Simulation summary

molybdenum tetrafluoride (MoF4) [Fmmm] by r²SCAN+U → largest local moment 1.03 μB, saturation magnetization 0.00 T, FM stabilisation energy against the most favourable competing order -46 meV per magnetic atom
CaV3Sb4 [Fmmm] by r²SCAN+rVV10 → mean atomic volume 21 Å3/atom
sodium carbonate (Na2CO3) [P-62m] by DFT-HSE06 → calculated E_g 6.2 eV
Mn3SbO8 [P-42_1m] by r²SCAN+U → E_form -1.8 eV per atom
I [P-1] by r²SCAN+D3 → mean atomic volume 44 Å3/atom [expt.: I (Cmce): volume = 41.15 Å³/atom (100 K, diffraction)]
LaAcUO6 [P3m1] by DFT-r2SCAN → shear modulus of elasticity 56 GPa, tensile modulus 151 GPa
Nb4Ir7Si6 [Im-3m], no spin by DFT-PBE → ρ_calc 12.27 g/cm³, energy of cohesion 6.84 eV per atom, N(E_F) 1.53 per eV per atom
B3PS6 [R3] by r²SCAN+rVV10 → E_form -0.4 eV per atom